PBEsol+DMFT run on gamma-trititanium pentoxide [C2/c], -3.6% uniaxial strain along [100] finished: calculated band gap = 0.0 eV [measured: unstrained Ti3O5 (C2/m): band gap = 0.14 eV]
rVV10 run on C5H8BrIN2OSe [P-1] finished: calculated band gap = 2.0 eV
r²SCAN run on AuPd2Sn4 [R-3m], at 2.5 GPa finished: calculated band gap = 0.0 eV
HSE06@PBE run on LiHS [Pmc21] finished: calculated band gap = 4.6 eV
HSE06 run on AgAu4La2Sn3 [P-4m2] finished: calculated band gap = 0.0 eV
PBEsol run on CuPdPt2Sc4 [R-3m] finished: calculated band gap = 0.0 eV
HISS run on C5H4N2O2 [P21/m], at 2 GPa finished: calculated band gap = 4.8 eV
HISS run on KRb3Li4Te4 [Amm2] finished: calculated band gap = 3.4 eV
RS-DDH run on C28H16N2 [C2/c], at 4.5 GPa finished: calculated band gap = 2.5 eV
HSE12s run on AuHf5Pt4 [P4/mmm] finished: calculated band gap = 0.0 eV
GAM run on Ca2GaIrO6 [C2/m], -0.75% biaxial strain in the (010) plane finished: calculated band gap = 0.0 eV
PBEsol run on Al2IrMg4Pt [P-6m2] finished: calculated band gap = 0.0 eV
revPBE0 run on BrHILu [P-3m1], P-3m1 order with 10% unlike pairs finished: calculated band gap = 5.0 eV
LDA run on S4SnTe [P2/m], +3% shear strain between [100] and [010] finished: calculated band gap = 0.6 eV
mBEEF run on H6MgSr2 [P-3m1] finished: calculated band gap = 3.5 eV
PBEsol run on Pd3Pt3Y2 [Pmmm] finished: calculated band gap = 0.0 eV
TM run on Ag3V [Pm-3m] finished: calculated band gap = 0.0 eV
HSE06 run on K2Mg2SbBi [P4mm] finished: calculated band gap = 1.4 eV
HSE06 run on O3SiSn [Cmcm] finished: calculated band gap = 0.5 eV
HSE06 run on Cu4MnS5 [I-4], +2% biaxial strain in the (001) plane finished: calculated band gap = 0.0 eV
WC run on Hf4MoSi3 [I4/mcm] finished: calculated band gap = 0.0 eV
PBEsol run on Fe9Hf2Sc [R-3m], -4.5% uniaxial strain along [0001] finished: calculated band gap = 0.0 eV
HSE06 run on Sr6MoW3O18 [R3] finished: calculated band gap = 4.6 eV
B1WC run on Rb3CoH6 [Fm-3m] finished: calculated band gap = 4.0 eV
LDA run on LiRhSnZr [F-43m] finished: calculated band gap = 1.4 eV
mBEEF run on Au2P2Sr [I4/mmm], on the lattice of SrNi2P2 finished: calculated band gap = 0.0 eV
B3LYP run on S (sulphur) [P3221], +3% biaxial strain in the (11-20) plane finished: calculated band gap = 3.3 eV [measured: unstrained S (orthorhombic, Fddd): band gap = 2.6 eV]
evGW0@PBEsol run on AsCl3 (arsenous chloride) [P21/c], at 8 GPa finished: calculated band gap = 4.2 eV
r²SCAN run on IrMoNb2 [Fm-3m] finished: calculated band gap = 0.0 eV
SCAN+rVV10 run on TaP (tantalum phosphide) [I41md], +1% uniaxial strain along [001] finished: calculated band gap = 0.0 eV [measured: unstrained TaP (I41md): band gap = 0 eV (metallic, no gap)]
PBEsol+DMFT run on Co6RhRu3 [P3m1] finished: calculated band gap = 0.0 eV
HSE06 run on Ca3FeMn2O9 [P3m1] finished: calculated band gap = 0.0 eV